First-principles data

When Na<sub>2</sub>Tl<sub>7</sub> (space group P-31m) is calculated with r²SCAN, the nearest neighbours (Na–Tl) is 3.38 Å and the nearest neighbours (Tl–Tl) is 3.38 Å. We ran HSE on silver difluoride (space group Cmce) and found that its computed band gap is 2.6 eV. Experiment gives AgF2 (alpha-AgF2, Pbca) a band gap of 2.2 eV (ceramic, spectroscopic ellipsometry). When BaCu<sub>9</sub>Si<sub>4</sub> (space group I4/mcm) is calculated with r²SCAN, the bulk modulus is 130 GPa. When YRh6Zn5 (space group Immm) is calculated with r²SCAN, the mean Bader charge (Y) is 1.60 e, the mean Bader charge (Rh) is -0.59 e and the mean Bader charge (Zn) is 0.39 e.